DFT results

Calculations on Cu2AlGaS4 (I-4) (-3% biaxial strain in the (001) plane) with PET-OMAD-S (machine-learned potential) yield a V/N of 17.7 Å³/atom.

With CHGNet 0.3.0 (machine-learned potential), we obtain for trigonal S (#152) an elastic constant C11 of 2.86 GPa, an elastic constant C12 of 2.53 GPa, an elastic constant C13 of 2.50 GPa, an elastic constant C33 of 26.74 GPa and an elastic constant C44 of -0.16 GPa.

With PW91, we obtain for tetragonal BaTiO3 (P4mm) (+1% biaxial strain in the (001) plane) a calculated Eg^dir of 2.193 eV. When unstrained BaTiO3 (tetragonal, P4mm) is measured, the smallest direct gap is 3.05 eV (single crystal, 298 K, from k^2 extrapolation, optical absorption edge).

With LDA, we obtain for rhombohedral Li2TaNbO6 (#146) (+1.6% biaxial strain in the (0001) plane) (remark: doubtful) a CBM effective mass of 1.25 m0.

Calculations on shandite-type Ni3Sn2S2 (R-3m) with rev-vdW-DF2 yield a N(E) within ~0.2 eV of EF of 0.498 states/eV per atom.

Calculations on trigonal MgZnO2 (#164) (+2.4% uniaxial strain along [11-20], other dimensions held) with rigid-ion Morse (force field) yield a wavenumber of the lowest-lying optical phonon at the Brillouin zone centre (negative if imaginary) of 83.64 1/cm.

Calculations on rhombohedral HgZnS2 (#160) (+2% biaxial strain in the (0001) plane) with Stillinger-Weber (force field) yield a V/N of 22.8 Å³/atom.

Calculations on rock-salt ZrC with PBE (remark: without LO-TO splitting) yield an ω_max(Γ) of 417 1/cm. As measured, it has a zone-centre TO phonon of 13 THz (zone-centre optical mode, TO and LO not distinguished).

Calculations on orthorhombic YFeCu (#74) (-2% biaxial strain in the (001) plane) with PBE yield a V/N of 16.2 Å³/atom.

Calculations on B2 YZn (#221) with CHGNet 0.3.0 (machine-learned potential) yield a V/N of 23.1 Å³/atom. In the lab, it shows a volume of 22.90 Å³/atom (diffraction).

Calculations on trigonal Ge3C (#156) with WC (remark: doubtful: it includes the strain energy of another functional's geometry) yield a ΔEf of 0.53 eV/atom.

Calculations on orthorhombic NaLaHf2O6 (#38) with PBE yield an a-axis length of 8.278 Å, a unit cell dimension b of 5.768 Å, a c-axis length of 5.835 Å, a crystal density of 7.330 g/cm^3, an average nearest-neighbor distance of 2.141 Å and a minimum first-shell coordination distance d_min of Na of 2.507 Å.

Calculations on rhombohedral Ru4GeSi3 (#146) with PBE yield a V/N of 13.6 Å³/atom.

With PBEsol, we obtain for CoPd3 (P4/mmm) (at 4 GPa) a N(E) within ~0.2 eV of EF of 1.572 states/eV per atom, a mean magnitude of the group velocity on the Fermi surface of 2.044 10⁵ m/s, a degree of spin polarisation around EF of -56.29 % and a highest spin magnetic moment among all atomic sites of 2.027 μ_B. When CoPd3 (alloy, Fm-3m) at ambient pressure is measured, the ordered moment is 2 μB (for Co, neutron diffuse scattering).

With SevenNet-0 (machine-learned potential), we obtain for monoclinic Ge3Sc2Se3Te3 (#12) a V/N of 26.7 Å³/atom.

Calculations on PtPdGeSi (Pm) with AM05 (remark: doubtful: it includes the strain energy of another functional's geometry) yield a ΔEf of -0.60 eV/atom.